| Compound | Space group | System | Theory | Remark | Result | experiment |
|---|---|---|---|---|---|---|
| Pt₂NiAgCo₈ | P2/m | uniaxial [010] strain of -2% | HSE06 hybrid DFT | - | density of states within about 0.4 eV of the Fermi level 0.255 states/eV per atom; spin polarisation near the Fermi level -38.55 %; largest spin moment on one atom 2.236 μB | - |
| WMoC | Pca21 | -0.8% uniaxial strain along [001] | r2SCAN meta-GGA | - | density of states within about 0.4 eV of the Fermi level 0.508 states/eV per atom; energy relative to the unstrained cell 1.060 meV/atom; uniaxial stress, positive in tension -3.281 GPa | - |
| Ta₄WSSe₉ | R3m | - | N12 | - | density of states within about 0.4 eV of the Fermi level 0.530 states/eV per atom | - |
| CaSn₂Zn₃O₆ | P4mm | - | r2SCAN meta-GGA | - | density of states within about 0.4 eV of the Fermi level 0.029 states/eV per atom | - |
| Ba₃Sr₃Zn₂CdGa₃ | Imm2 | at the lattice parameters of Ba₃Sr₃Zn₂CdSn₃ | GGA-PBEsol | - | density of states within about 0.4 eV of the Fermi level 0.749 states/eV per atom | - |
| AgRu₂Al₃In | Amm2 | +1.2% isotropic strain within the (001) plane | GGA-PBEsol | - | density of states within about 0.4 eV of the Fermi level 0.435 states/eV per atom; energy relative to the unstrained cell 2.269 meV/atom; mean in-plane stress, positive in tension 2.080 GPa | - |
| C₁₃H₆Te₁₂ | P-1 | - | PBEsol+D3(BJ) | - | density of states within about 0.4 eV of the Fermi level 0.116 states/eV per atom | - |
| Zr₂NbReS₈ | Imm2 | uniaxial [001] strain of +1.5% | rVV10 | - | density of states within about 0.4 eV of the Fermi level 0.308 states/eV per atom; energy relative to the unstrained cell 1.677 meV/atom; uniaxial stress, positive in tension 1.799 GPa | - |
| TiCr₂NbO₈ | C222 | external pressure of 1.5 GPa | GGA-PBEsol | - | density of states within about 0.4 eV of the Fermi level 0.302 states/eV per atom; spin polarisation near the Fermi level 98.27 %; largest spin moment on one atom 2.350 μB | - |
| Ag2CoGeSe4 | Pmn21 | spins 90° spiral | rev-vdW-DF2 | - | density of states within about 0.4 eV of the Fermi level 0.459 states/eV per atom; largest spin moment on one atom 1.938 μB; energy relative to the parallel start -19.77 meV per Co atom | - |
| CsMnC₃N₃ | Fm-3m | - | r2SCAN meta-GGA | - | density of states within about 0.4 eV of the Fermi level 0.212 states/eV per atom; spin polarisation near the Fermi level -100 %; largest spin moment on one atom 1.488 μB | - |
| TiIrO₄ | Pmmm | - | BEEF-vdW | - | density of states within about 0.4 eV of the Fermi level 0.318 states/eV per atom | - |
| Ni₄V₂Ge₅ | Ibam | uniaxial [100] strain of +2% | GGA-PBEsol | - | density of states within about 0.4 eV of the Fermi level 0.705 states/eV per atom; energy relative to the unstrained cell 3.221 meV/atom; uniaxial stress, positive in tension 3.770 GPa | - |
| UVC2 | Pnma | +2.25% uniaxial strain along [001], other dimensions held | rMS-RPBEl | - | density of states within about 0.4 eV of the Fermi level 0.990 states/eV per atom | - |
| 9R-barium ruthenium trioxide | R-3m | uniaxial [1-100] strain of +0.75% | DFT-LDA | - | density of states within about 0.4 eV of the Fermi level 0.606 states/eV per atom | - |
| Pt₅PdCo₆ | Immm | +2.4% isotropic strain within the (001) plane | r2SCAN meta-GGA | - | density of states within about 0.4 eV of the Fermi level 0.802 states/eV per atom; spin polarisation near the Fermi level -60.99 %; largest spin moment on one atom 2.212 μB; mean in-plane stress, positive in tension 2.565 GPa | - |
| iron(II) tungstate | P-1 | - | BLYP | - | density of states within about 0.4 eV of the Fermi level 0.492 states/eV per atom; spin polarisation near the Fermi level -99.82 %; largest spin moment on one atom 3.591 μB | FeWO4 (P2/c): ordered moment 4.75 μB (for Fe, 30 K, neutron powder diffraction) |
| MnCuCo₄Sn₂ | P4/mmm | - | WC | - | density of states within about 0.4 eV of the Fermi level 0.976 states/eV per atom; spin polarisation near the Fermi level -17.32 %; largest spin moment on one atom 2.963 μB | - |
| TaNb₂Mo₈ | C2/m | - | GGA-PBEsol | - | density of states within about 0.4 eV of the Fermi level 0.524 states/eV per atom; shear modulus (Hill average) 110.8 GPa; Young's modulus (Hill average) 290.4 GPa; Poisson's ratio (Hill average) 0.311; longitudinal speed of sound in a polycrystal 6.115 km/s; transverse speed of sound in a polycrystal 3.203 km/s | - |
| GaB₅P₆ | P3m1 | -1.5% isotropic strain within the (10-10) plane | MS-B86bl | - | density of states within about 0.4 eV of the Fermi level 0.070 states/eV per atom | - |
| SnGe | Pmma | - | mBEEF | - | density of states within about 0.4 eV of the Fermi level 0.093 states/eV per atom | - |
| cubic palladium diselenide | - | - | HSE03 | - | density of states within about 0.4 eV of the Fermi level 0.503 states/eV per atom | - |
| TaPtTe5 | Cmcm | - | DFT-LDA | - | density of states within about 0.4 eV of the Fermi level 0.294 states/eV per atom | - |
| Ni5Co2Cu4 | Cm | - | GGA-PBEsol | - | density of states within about 0.4 eV of the Fermi level 1.132 states/eV per atom; spin polarisation near the Fermi level -62.36 %; largest spin moment on one atom 1.718 μB | - |
| Y₇In₂Se₃ | C2/m | +3% biaxial strain in (001), no Poisson relaxation | GGA-PBEsol | - | density of states within about 0.4 eV of the Fermi level 0.892 states/eV per atom; energy relative to the unstrained cell 18.02 meV/atom; mean in-plane stress, positive in tension 3.488 GPa | - |
| TiVO4 | Pmc21 | +1.5% biaxial strain in the (001) plane, other dimensions held | GGA-PBEsol | - | density of states within about 0.4 eV of the Fermi level 0.236 states/eV per atom; spin polarisation near the Fermi level 70.82 %; largest spin moment on one atom 0.970 μB; energy relative to the unstrained cell 3.974 meV/atom; mean in-plane stress, positive in tension 3.161 GPa | - |
| Sn₃Si₃C₄Ge₂ | P3m1 | external pressure of 1 GPa | r²SCAN+rVV10 | - | density of states within about 0.4 eV of the Fermi level 0.123 states/eV per atom | - |
| Mn3NP | Cmcm | no spin | DFT-LDA | - | density of states within about 0.4 eV of the Fermi level 1.402 states/eV per atom | - |
| dicobalt boride | I4/mcm | non-spin-polarized | PBEsol+SOC | - | density of states within about 0.4 eV of the Fermi level 1.580 states/eV per atom; energy relative to the ferromagnetic start 55.92 meV per Co atom | - |
| Zr₄NiGe | P4/mcc | external pressure of 6 GPa | r2SCAN meta-GGA | - | density of states within about 0.4 eV of the Fermi level 0.924 states/eV per atom | - |
| YFeCd5 | P4/mmm | +1.6% biaxial strain in the (110) plane, other dimensions held | HSE06 hybrid DFT | not the ground state | density of states within about 0.4 eV of the Fermi level 0.470 states/eV per atom; largest spin moment on one atom 3.146 μB | - |
| Cr₂MoVN₄ | P-6m2 | P-6m2-type order, 18% pairs of dissimilar atoms | HLE17 | - | density of states within about 0.4 eV of the Fermi level 0.551 states/eV per atom | - |